Calculated properties

Calculations on sulfur substituting for chlorine in K$_{4}$HClBr$_{2}$ in P2/m, #10 (1/4 substitution) with hybrid DFT (HSE06) yield a cell length a of 7.874 Å, a b-axis length of 4.548 Å, a lattice parameter c of 7.794 Å, an average distance from the dopant site to its 6 nearest neighbors of 3.211 Å and a relative change in mean atomic volume of 0.631 %.
With DFT (r2SCAN), we obtain for Zr substituting for Cu in Cu2ZnSnSe4 in I-42m (1 in 10) a cell length a of 5.745 Å, a lattice parameter c of 11.58 Å, an average distance from the dopant site to its 4 nearest neighbors of 2.569 Å and a relative change in mean atomic volume of 3.438 %.
Calculations on RuCo$_{4}$Cu$_{3}$ in Pmmm, #47 with DFT (PBEsol) yield a cell length a of 3.524 Å, a b-axis length of 3.631 Å, a lattice parameter c of 7.013 Å, a volumetric mass density of 9.760 g/cm³, an average distance from each atom to its closest neighbor of 2.471 Å and a mean separation ⟨d⟩ between ruthenium and its 12 closest neighbors of 2.533 Å.
Calculations on antimony substituting for bismuth in Gd$_{6}$FeBi$_{2}$ in P-62m, #189 (1/6 substitution) with DFT (PBEsol) (remark: doubtful) yield a cell length a of 8.292 Å, a lattice parameter c of 4.110 Å, an average distance from the dopant site to its 9 nearest neighbors of 3.229 Å and a relative change in mean atomic volume of -0.639 %.
Calculations on ordered MoS$_{0.25}$Se$_{1.25}$Te$_{0.5}$ in P1, #1 with r2SCAN+rVV10 yield a cell length a of 3.345 Å, a b-axis length of 5.793 Å and a lattice parameter c of 13.71 Å.
Calculations on ordered In$_{0.5}$Ga$_{0.5}$Se$_{0.75}$Te$_{0.25}$ in P1, #1 with r2SCAN+D3(BJ) yield a cell length a of 3.972 Å, a b-axis length of 6.900 Å and a lattice parameter c of 8.639 Å.
With DFT (r2SCAN), we obtain for anti-ThCr2Si2-type La$_{2}$BiO$_{2}$ a cell length a of 4.073 Å and a lattice parameter c of 14.23 Å. Measurements on it find a = 4.084 Å (powder).
With DFT (PBEsol), we obtain for copper substituting for iridium in MnFeIrAl in R3m, #160 (1/8 substitution) (remark: doubtful) a cell length a of 4.106 Å, a lattice parameter c of 10.06 Å, an average distance from the dopant site to its 8 nearest neighbors of 2.466 Å and a relative change in mean atomic volume of -0.788 %.
With DFT (r2SCAN), we obtain for S substituting for N (site 2 of 2) in Ti4AlN3 in P63/mmc (4.17% S) a cell length a of 3.000 Å, a lattice parameter c of 23.46 Å, an average distance from the dopant site to its 6 nearest neighbors of 2.245 Å and a relative change in mean atomic volume of 1.585 %.
With DFT (PBEsol), we obtain for SrMgGe3 in Cmcm a cell length a of 4.298 Å, a b-axis length of 26.41 Å, a lattice parameter c of 4.038 Å, a volumetric mass density of 4.779 g/cm³, an average distance from each atom to its closest neighbor of 2.716 Å and a smallest interatomic separation of 2.482 Å.
With DFT (PBEsol), we obtain for cerium substituting for zirconium in scheelite-type zirconium germanate (1/4 substitution) a cell length a of 4.911 Å, a lattice parameter c of 10.69 Å, an average distance from the dopant site to its 8 nearest neighbors of 2.315 Å and a relative change in mean atomic volume of 3.350 %.
With DFT (r2SCAN), we obtain for Li substituting for Ru in B20 RuGe in P213 (25% Li) a cell length a of 4.826 Å, an average distance from the dopant site to its 13 nearest neighbors of 2.749 Å and a relative change in mean atomic volume of -1.970 %.
With DFT (r2SCAN), we obtain for phosphorus substituting for oxygen in Ca$_{3}$BSbO$_{3}$ in P6$_{3}$/mmc, #194 (1/18 substitution) a cell length a of 5.225 Å, a lattice parameter c of 12.76 Å, an average nearest-neighbor distance at the doped site of 1.842 Å and a relative change in mean atomic volume of 4.097 %.
With DFT (PBEsol), we obtain for PtPS in P213 a cell length a of 5.793 Å, a volumetric mass density of 8.820 g/cm³, an average distance from each atom to its closest neighbor of 2.227 Å and a smallest interatomic separation of 2.153 Å.
With hybrid DFT (HSE06), we obtain for sulfur substituting for oxygen (4-fold site) in CaIrO3-type magnesium metagermanate (1/18 substitution) a cell length a of 2.824 Å, a b-axis length of 9.631 Å, a lattice parameter c of 7.260 Å, an average distance from the dopant site to its 4 nearest neighbors of 2.277 Å and a relative change in mean atomic volume of 8.543 %.
Calculations on magnesium substituting for sodium in ordered Na$_{0.5}$Li$_{0.5}$BaH$_{3}$ in P4/mmm, #123 (1/4 substitution) with DFT (r2SCAN) yield a cell length a of 4.115 Å, a lattice parameter c of 8.218 Å, an average distance from the dopant site to its 6 nearest neighbors of 1.946 Å and a relative change in mean atomic volume of -0.714 %.